Calculated properties

At the GGA-PBEsol level, CdLi2SiO4 (space group C2/m, No. 12) (-1.2% (001) biaxial strain) shows a volume of 9.5 Å³/atom. Experimentally, unstrained CdLi2SiO4 (Pnma) has a volume of 11.11 Å³/atom (diffraction).
At the optB88-vdW level, α-quartz silicon(IV) oxide (remark: doubtful) shows a directional harmonic mean hole mass ⟨1/mh*⟩⁻¹ of 3.382 m_0.
According to PET-OMAD-S (machine-learned potential), CuHf (space group Cm, No. 8) (remark: without LO-TO splitting) has a highest Γ-point phonon frequency of 224 1/cm.
At the GFN1-xTB (tight binding) level, zinc-blende titanium(IV) carbide (space group F-43m, No. 216) shows a bulk modulus B of 184 GPa. When TiC (rock-salt, Fm-3m) is measured, the bulk modulus is 242.2 GPa.
According to MEAM (force field), Pt5Mo (space group Cm, No. 8) (+1% (001) biaxial strain) has a volume of 15.1 Å³/atom.
At the optB88-vdW level, MoZrHfN3 (space group P3m1, No. 156) (+2.4% (0001) biaxial strain, out-of-plane dimension fixed) shows a DOS within ~0.4 eV of EF of 0.438 states/eV per atom.
At the GGA-PBE level, ordered Sn0.75Ge0.25O2 (space group C2/m, No. 12) (-3% [100] uniaxial strain) shows an electron band mass of 0.18 m_0.
At the PET-OMAD-S+D3(BJ) (machine-learned potential) level, SrHF (strontium hydride fluoride) (space group F-43m, No. 216) (+1.5% (001) biaxial strain) shows a volume of 15.8 Å³/atom.
According to r²SCAN, ordered Hf0.25Zr0.5Ti0.25O2 (space group I-4, No. 82) has a calculated minimum direct band gap of 3.969 eV.
At the GGA-PBEsol level, Nb2SnO6 (space group P-3m1) (at 2 GPa) shows a directional harmonic mean hole mass ⟨1/mh*⟩⁻¹ of 1.507 m_0.
At the GGA-PBE level, V3MnAs2 (space group Pm) shows a net magnetization of 0.29 μB/atom.
At the GGA-PBE level, CrCsP2Se7 (space group C2, No. 5) (P = 0.5 GPa) shows a volume of 30.3 Å³/atom.
At the GGA-PBE level, Ca2GeO4 (dicalcium germanate) (space group Pbam, No. 55) shows a lowest optical-branch frequency at the BZ center (negative for an imaginary mode) of 35.79 1/cm.
According to TPSS, SbNbO4 (space group P21/c) (remark: doubtful: it includes the strain energy of another functional's geometry) has a formation energy per atom of -2.14 eV atom⁻¹.
According to GGA-PBEsol, ordered YTa0.5Nb0.5O4 (space group P-4m2, No. 115) (-1.5% (100) biaxial strain) has a cell length c of 10.80 angstrom, a density of 5.626 g/cm³, an average nearest-neighbour interatomic distance of 1.996 angstrom, a minimum first-shell coordination distance d_min of O of 1.940 angstrom, a distance from oxygen to the furthest atom in its first coordination sphere of 2.139 angstrom and an ε⊥ (normal to the (100) plane) of 0.997 %.
According to SevenNet-l3i5 (machine-learned potential), CaAgAs (space group P63/mmc) has a volume of 22.9 Å³/atom. When CaAgAs (P-62m) is measured, the volume is 21.32 Å³/atom (diffraction).
According to GGA-PBEsol, InScO3 (space group R3c, No. 161) (+0.5% (10-10) biaxial strain) has a lowest optical-branch frequency at the BZ center (negative for an imaginary mode) of 137.9 1/cm.
According to GGA-PBEsol, NaNbO2S (space group P4/mmm) (at 20 GPa) has a directional harmonic mean hole mass ⟨1/mh*⟩⁻¹ of 0.197 m_0.
At the MACE-MPA-0 (machine-learned potential) level, Ti2ZrPb3O9 (space group Cmmm, No. 65) (P = 5 GPa) shows a volume of 13.0 Å³/atom.
At the LAK level, CsCl-type RuTi shows a DOS within ~0.2 eV of EF of 0.216 states/eV per atom and an average electron speed at the Fermi level of 6.634 10⁵ m/s.
At the PET-OMAD-S (machine-learned potential) level, ordered Sc0.5Al0.5N (space group P-3m1, No. 164) (+1.5% (0001) biaxial strain, out-of-plane dimension fixed) shows a lowest optical-branch frequency at the BZ center (negative for an imaginary mode) of 117.3 1/cm.
At the PBE+U level, Mn2Li3F7 (space group C2/c, No. 15) shows a formation energy per atom of -3.04 eV atom⁻¹.
At the GGA-PBE level, WO3 (space group Pm-3m) shows a length of lattice vector a of 3.834 angstrom, a density of 6.829 g/cm³, an average nearest-neighbour interatomic distance of 1.917 angstrom and a minimum pair distance r_min around W sites of 1.917 angstrom. Measurements on it find a = 3.772 Å (powder). Measurements on WO3 (monoclinic, P21/c) find a density of 7.2 g/cm³.
According to GGA-PBE, cubic barium metatitanate has a length of lattice vector a of 4.019 angstrom, a density of 5.964 g/cm³, an average nearest-neighbour interatomic distance of 2.176 angstrom and a minimum pair distance r_min around Ti sites of 2.010 angstrom. In experiments on it, a = 4.031 Å (cubic) and the density is 6.02 g/cm³ (cubic).
At the SCAN level, Mo3Hf2N5 (space group I4/mmm, No. 139) (remark: doubtful: it includes the strain energy of another functional's geometry) shows a formation energy per atom of -0.93 eV atom⁻¹.
According to B3PW91, Al2NP (space group P-6m2, No. 187) has a calculated band gap of 1.54 eV.
At the MACE-MPA-0 (machine-learned potential) level, ordered GeZr0.5Ti0.5O3 (space group Pmm2, No. 25) shows a formation energy per atom of -2.33 eV atom⁻¹.
At the EAM (force field) level, Pt4CoFe3 (space group C2/m, No. 12) (remark: without LO-TO splitting) shows a highest Γ-point phonon frequency of 237 1/cm.
According to GGA-PBE, CuAu-I-type GaAs0.5Sb0.5 (+0.5% [001] uniaxial strain) has an average transverse strain of -0.148 %.
According to PET-OMAD-S (machine-learned potential), TaN (tantalum(III) nitride) (space group P6_3/mmc, No. 194) (in the HfN lattice) has a lowest optical-branch frequency at the BZ center (negative for an imaginary mode) of 71.42 1/cm.
According to GGA-PBE, InAl2Ni (space group P2/m, No. 10) (-1.2% (001) biaxial strain) has a distance from indium to the furthest atom in its first coordination sphere of 3.019 angstrom and an ε⊥ (normal to the (001) plane) of 1.023 %.
At the SevenNet-l3i5 (machine-learned potential) level, Al3Cu3Co2 (space group P-6m2, No. 187) (remark: without LO-TO splitting) shows a highest Γ-point phonon frequency of 371 1/cm.